Within r²SCAN, VTiSiC3 (P3m1) (+3.6% shear strain between [11-20] and [1-100]) is found to have a N(E) within ~0.2 eV of E<sub>F</sub> of 0.395 states/eV per atom, a ΔE vs. the undeformed cell of 5.180 meV per atom and a shear stress τ of 3.999 GPa.

Within rVV10, ScPd<sub>2</sub>Ag (P4/mmm, no. 123) (keeping the ScPd<sub>2</sub>Cu lattice) is found to have a N(E) within ~0.2 eV of E<sub>F</sub> of 0.412 states/eV per atom and an average v<sub>F</sub> of 2.169 10⁵ m/s.

Within r²SCAN, CuPd<sub>2</sub>Al<sub>4</sub> (Cmmm, no. 65) is found to have a N(E) within ~0.2 eV of E<sub>F</sub> of 0.258 states/eV per atom.

Within r²SCAN, gamma′-Co<sub>4</sub>N is found to have a N(E) within ~0.2 eV of E<sub>F</sub> of 0.974 states/eV per atom, a spin polarization near E<sub>F</sub> of -79.85 % and a largest atomic spin magnetic moment of 2.099 Bohr magnetons. Experiment gives Co4N (Pm-3m) an ordered moment of 1.48 μB (film, for Co, 300 K, XMCD).

Within r²SCAN, TiIrRhIn (I-4m2) is found to have a N(E) within ~0.2 eV of E<sub>F</sub> of 0.285 states/eV per atom, an average v<sub>F</sub> of 6.536 10⁵ m/s, a Drude plasma energy ħω_p averaged over directions of 4.638 eV, a Drude ħω_p (c-axis component) of 7.585 eV, an orientation-averaged ρλ product of 15.64 10⁻¹⁶ Ω m² and an ab-plane ρ × λ of 89.91 10⁻¹⁶ Ω m².

Cu2Zn4GeSi (P-6m2) was studied in LDA, where its N(E) within ~0.2 eV of E<sub>F</sub> equals 0.307 states/eV per atom.

Within PBEsol, LiBC (P-6m2, no. 187) is found to have a N(E) within ~0.2 eV of E<sub>F</sub> of 0.049 states/eV per atom.

Within PBEsol, Ni<sub>4</sub>MgSb (C2/m, no. 12) (keeping the Ni<sub>4</sub>ZnSb lattice) is found to have a N(E) within ~0.2 eV of E<sub>F</sub> of 0.653 states/eV per atom.

Within r²SCAN, TiNiRu5 (P4/mmm) is found to have a N(E) within ~0.2 eV of E<sub>F</sub> of 1.179 states/eV per atom.

Within r²SCAN+rVV10, NiPd2In3 (P-3m1) (on the lattice of Pd2PtIn3) is found to have a N(E) within ~0.2 eV of E<sub>F</sub> of 0.392 states/eV per atom.

Within AM05, NiCu<sub>4</sub> (I4/m, no. 87) (+2.4% equibiaxial strain in (001), other strain components zero) is found to have a N(E) within ~0.2 eV of E<sub>F</sub> of 0.443 states/eV per atom, a ΔE vs. the undeformed cell of 13.81 meV per atom and a direction-averaged in-plane stress σ<sub>ip</sub> (positive for tension) of 7.817 GPa.

Within LDA, In<sub>3</sub>AlAs<sub>3</sub>N (R3m, no. 160) is found to have a N(E) within ~0.2 eV of E<sub>F</sub> of 0.085 states/eV per atom.

Lu<sub>2</sub>PtO<sub>2</sub> (I4/mmm, no. 139) (keeping the La<sub>2</sub>PtO<sub>2</sub> lattice) was studied in MS2, where its N(E) within ~0.2 eV of E<sub>F</sub> equals 0.095 states/eV per atom.

CaAg3Ga (I4mm) was studied in HSE06, where its N(E) within ~0.2 eV of E<sub>F</sub> equals 0.336 states/eV per atom.

Within OFR2, fluorite-type PtSn<sub>2</sub> (ε<sub>biax</sub> = +1% in the (111) plane) is found to have a N(E) within ~0.2 eV of E<sub>F</sub> of 0.342 states/eV per atom, an average v<sub>F</sub> of 8.744 10⁵ m/s, a ΔE vs. the undeformed cell of 2.019 meV per atom and a direction-averaged in-plane stress σ<sub>ip</sub> (positive for tension) of 1.419 GPa.

Ag5Y (P4/mmm) (on the lattice of Mg5Y) was studied in r²SCAN, where its N(E) within ~0.2 eV of E<sub>F</sub> equals 0.459 states/eV per atom, its Drude plasma energy ħω_p averaged over directions equals 4.868 eV, its basal-plane Drude plasma energy ħω_p equals 4.711 eV, its Drude ħω_p (c-axis component) equals 5.167 eV, its orientation-averaged ρλ product equals 16.07 10⁻¹⁶ Ω m² and its ab-plane ρ × λ equals 16.64 10⁻¹⁶ Ω m².